Simulation summary

| Crystal | Symmetry | System | Theory | Result | measured |
|---|---|---|---|---|---|
| Hf3TaTi2N6 | C2/m, no. 12 | - | r²SCAN | average volume per atom 10.8 A^3/atom | - |
| Ba2ZrTiO6 | Pmm2, no. 25 | +0.75% uniaxial strain along [001] | HSE | calculated smallest direct gap 4.302 eV | - |
| zincblende zinc(II) selenide | F-43m, no. 216 | - | CHGNet 0.3.0 (machine-learned potential) | average volume per atom 23.7 A^3/atom | volume = 22.55 Å³/atom (diffraction) |
| LuGaAl2O6 | R3, no. 146 | - | HSE06@PBE | calculated band gap 5.63 eV | - |